According to PBE+D3(BJ), Ga2TeSe (P-6m2) (P-6m2 order with 5% unlike pairs) has an E_f of -0.4 eV/atom. At the PBE level, orthorhombic Ta3TiC4 (Pmmm) shows an E_f of -0.8 eV/atom. At the PBE level, rhombohedral NiPt3Te4 (R3m) (remark: doubtful: it includes the strain energy of another functional's geometry) shows an E_f of -0.1 eV/atom. At the PBEsol level, tetragonal Pd4Se (P-421c) shows an E_f of -0.2 eV/atom. At the rSCAN level, trigonal CrTiN2 (P-3m1) (remark: doubtful: it includes the strain energy of another functional's geometry) shows an E_f of -1.3 eV/atom. At the PBEsol level, tetragonal ordered Ba0.5Ca0.5ZrO3 (P4/mmm) shows an E_f of -3.3 eV/atom. At the PET-MAD-S 1.6+D3(BJ) (machine-learned potential) level, In8Te2Se3S3 (P3m1) shows an E_f of -0.6 eV/atom. At the PBEsol level, hexagonal PbPt6Si2 (P-6) shows an E_f of -0.4 eV/atom. At the PBE level, tetragonal ordered Si1.5Ge0.5C (I-4m2) shows an E_f of 0.2 eV/atom. According to SevenNet-l3i5 (machine-learned potential), hexagonal Ni2Pd (P63/mmc) has an E_f of 0.1 eV/atom. At the PET-OMAD-S (machine-learned potential) level, orthorhombic ordered Sc0.25In0.5Al0.25N (Cmmm) shows an E_f of -0.7 eV/atom. According to PBE, orthorhombic ordered GaP0.75Sb0.25 (Amm2) has an E_f of -0.3 eV/atom. At the SevenNet-0 (machine-learned potential) level, HfVS4 (P-4m2) (remark: doubtful) shows an E_f of -1.0 eV/atom. At the PBE+U level, rhombohedral Zn2CoMg2O5 (R-3m) shows an E_f of -2.1 eV/atom. At the PET-OMat-S (machine-learned potential) level, MgHg3SeTe3 (P4/mmm) shows an E_f of -0.2 eV/atom. According to PBE, LiNbO3-type TaLiO3 (remark: doubtful: it includes the strain energy of another functional's geometry) has an E_f of -2.7 eV/atom. Experimentally, it has a formation enthalpy of -1416 kJ/mol (rhombohedral, powder, 298 K, oxide melt solution calorimetry with thermochemical cycle).